Simulation summary

With PBEsol+D3(BJ), we obtain for GaInSe<sub>2</sub> [#160] a lowest zone-center optical phonon frequency (negative if imaginary) of 45.36 1/cm.
Calculations on WCdMgGeO<sub>6</sub> [#146] with PET-OMat-S (machine-learned potential) yield a lowest zone-center optical phonon frequency (negative if imaginary) of 53.05 1/cm.
With PBE+D3(BJ), we obtain for MoSeTe [#160] (+2.25% shear strain between [1-100] and [11-20]) a lowest zone-center optical phonon frequency (negative if imaginary) of 138.6 1/cm.
Calculations on TiVO4 [I-4m2] with SevenNet-0 (machine-learned potential) yield a lowest zone-center optical phonon frequency (negative if imaginary) of -73.22 1/cm.
Calculations on ReTeMoO<sub>9</sub> [#38] with SevenNet-l3i5 (machine-learned potential) yield a lowest zone-center optical phonon frequency (negative if imaginary) of -235.0 1/cm.
Calculations on CuPt-ordered In2PAs [R3m] (-1% uniaxial strain along [0001]) with r2SCAN yield a lowest zone-center optical phonon frequency (negative if imaginary) of 48.40 1/cm.
With AM05, we obtain for Cd3ZnSe4 [Cmmm] a lowest zone-center optical phonon frequency (negative if imaginary) of -69.15 1/cm.
Calculations on wurtzite GaN [P63mc] (+0.8% biaxial strain in the (11-20) plane) with PBEsol yield a lowest zone-center optical phonon frequency (negative if imaginary) of 136.1 1/cm, an orientationally averaged electronic relative permittivity ε<sub>r</sub>,∞ of 5.974 and a long-wavelength index of refraction (isotropic average) of 2.444. As measured, unstrained GaN (wurtzite, P63mc) has an electronic permittivity of 5.4 and a refractive index of 2.4 (at 555 nm, 300 K).
Calculations on lead metaantimonate [#162] (+2.4% biaxial strain in the (10-10) plane, other dimensions held) with PBEsol yield a lowest zone-center optical phonon frequency (negative if imaginary) of 51.91 1/cm, an orientationally averaged electronic relative permittivity ε<sub>r</sub>,∞ of 4.551 and a long-wavelength index of refraction (isotropic average) of 2.133. Experiment gives unstrained PbSb2O6 (P-31m) a refractive index of 1.92 (at 589 nm, along c, immersion in Cargille liquids).
With LDA, we obtain for Al2PSb [R3m] a lowest zone-center optical phonon frequency (negative if imaginary) of 74.66 1/cm.
Calculations on Nb<sub>2</sub>S<sub>5</sub> [#139] with WC yield a lowest zone-center optical phonon frequency (negative if imaginary) of -51.82 1/cm.
Calculations on wurtzite indium(III) antimonide (+2.4% uniaxial strain along [1-100]) with PBE+D3 yield a lowest zone-center optical phonon frequency (negative if imaginary) of 23.13 1/cm.
Calculations on Ti<sub>2</sub>VHfO<sub>8</sub> [#89] with PET-OMat-S (machine-learned potential) yield a lowest zone-center optical phonon frequency (negative if imaginary) of 79.07 1/cm.
With PBE, we obtain for GeSi<sub>3</sub> [#156] a lowest zone-center optical phonon frequency (negative if imaginary) of 88.63 1/cm.
Calculations on CoMgO<sub>2</sub> [#26] with rigid-ion Morse (force field) (remark: not the ground state) yield a lowest zone-center optical phonon frequency (negative if imaginary) of 95.68 1/cm.
Calculations on Pd<sub>2</sub>Co<sub>3</sub>Fe<sub>5</sub> [#123] with PET-OMat-S (machine-learned potential) yield a lowest zone-center optical phonon frequency (negative if imaginary) of 64.60 1/cm.